NaCl-type TbBi: theory against experiment

Volume: expt.: 30.96 Å³/atom (diffraction) | calculated: r2SCAN+rVV10 31.21 Å³/atom
Thermal expansion at 300 K: expt.: 9.8 10⁻⁶/K (300 K) | calculated: PBEsol, quasi-harmonic to first order 11 10⁻⁶/K; DFT-PBEsol 11.6 10⁻⁶/K